DFT results

| crystal | space group | case | functional | theoretical band gap [eV] | measured |
|---|---|---|---|---|---|
| Cs2AgGaF6 | Fm-3m | - | HSE06 hybrid DFT | 4.88 | - |
| KAuCl3 | C2/m | - | HSE06 hybrid DFT | 1.37 | - |
| BaO | R3m | - | DD-r²SCANH with spin-orbit coupling | 4.30 | BaO (NaCl structure, Fm-3m): band gap = 3.98 eV (2 K, direct, at X) |
| HgSb2S4 | C2/m | - | HSE06 hybrid DFT | 1.63 | - |
| ScHI<sub>2</sub> | R3m | - | r²SCAN+D4 | 2.29 | - |
| IrTe6Cl3 | R-3c | - | G0W0 with spin-orbit coupling | 1.53 | - |
| Ba<sub>2</sub>CaWO<sub>6</sub> | R-3 | - | HSE06 hybrid DFT | 4.36 | Ba2CaWO6 (I4/m): band gap = 3.6 eV (powder, diffuse reflectance) |
| MoS<sub>2</sub> | P-6m2 | - | r²SCAN+D4 | 1.33 | - |
| SnS<sub>2</sub> | R-3m | - | HSE06 hybrid DFT | 1.96 | SnS2 (CdI2 type, P-3m1): band gap = 2.22 eV (single crystal, 300 K, indirect, allowed transitions, optical absorption) |
| delafossite CuCoO<sub>2</sub> | - | - | DD-r²SCANH with spin-orbit coupling | 1.97 | - |
| Cs<sub>2</sub>LiTlF<sub>6</sub> | C2/m | - | HSE06 hybrid DFT | 5.12 | - |
| Ag<sub>2</sub>HgO<sub>2</sub> | C2/c | - | HSE06 hybrid DFT | 1.18 | - |
| CsGaSe2-mC16 | C2/c | - | DD-RSH-CAM with spin-orbit coupling | 4.53 | - |
| RbBr3 | Cmcm | - | DD-r²SCANH with spin-orbit coupling | 3.95 | - |
| cubic perovskite PbGeO<sub>3</sub> | - | - | HSE06 hybrid DFT | 0.91 | PbGeO3 (phase not stated): optical gap = 3.94 eV (powder, nanostructure, flower-like microstructures of nanorods 100-300 nm wide, optical absorption edge) |
| BaPbAlTaO6 | F-43m | - | HSE06 hybrid DFT | 4.60 | - |
| AgBr | P4/nmm | - | HSE06 with spin-orbit coupling | 2.00 | AgBr (Fm-3m): band gap = 2.68 eV (indirect) |
| LiGeBr<sub>3</sub> | R-3 | - | DD-r²SCANH with spin-orbit coupling | 4.32 | - |
| NiAs2 | C2/c | - | HSE06 hybrid DFT | 1.17 | NiAs2 (β, rammelsbergite, marcasite type, Pnnm): band gap = 0.05 eV (ceramic, approximate thermal gap from 400-500 K data, sintered sample, resistivity versus temperature) |
| CaC2-type BaO<sub>2</sub> | - | - | G0W0 with spin-orbit coupling | 4.70 | - |
| RbMoO<sub>3</sub>F | P2<sub>1</sub>/m | - | HSE06 hybrid DFT | 4.73 | - |
| PtSiS | Pbca | - | GW (G0W0 from r²SCAN) | 1.77 | - |
| CsSb<sub>3</sub>Te<sub>2</sub> | Cm | - | r2SCAN meta-GGA | 0.49 | - |
| AlBC<sub>2</sub> | R-3m | - | r2SCAN meta-GGA | 0.00 | - |
| LiCaAl<sub>6</sub> | Fm-3m | - | r2SCAN meta-GGA | 0.00 | - |
| Yb<sub>4</sub>Sb<sub>2</sub>S | I-42d | - | HSE06 hybrid DFT | 0.96 | - |
| Ru2AlB2 | Cmmm | no spin | r2SCAN meta-GGA | 0.00 | - |
| HgMoO<sub>4</sub> | C2/c | - | HSE06 hybrid DFT | 3.80 | - |
| Rb<sub>2</sub>HfI<sub>4</sub>Br<sub>2</sub> | I4/mmm | - | HSE06 hybrid DFT | 3.14 | - |
| BaMg(CO<sub>3</sub>)<sub>2</sub> | R-3 | - | DD-r²SCANH with spin-orbit coupling | 8.55 | - |
| KNO<sub>3</sub> | Pmmn | - | HSE06 hybrid DFT | 5.14 | - |
| ordered BiI<sub>2.5</sub>Cl<sub>0.5</sub> | Cm | - | DD-RSH-CAM with spin-orbit coupling | 1.98 | - |